First-principles data

Crystal & Symmetry & System & Functional & Result & observed \\
\hline
Cu$_5$Ni & P4/mmm, tetragonal & -0.5% uniaxial strain along [100] & PBE & density of states within about 0.2 eV of the Fermi energy 0.478 states/eV per atom; elastic strain energy 0.110 meV per atom; uniaxial stress (tension positive) -0.528 GPa & - \\
γ-copper(I) bromide & F-43m, cubic & +0.8% uniaxial strain along [110] & PBEsol & mean atomic volume 21.9 Å^3/atom & unstrained CuBr (F-43m): volume 23.09 Å³/atom (diffraction) \\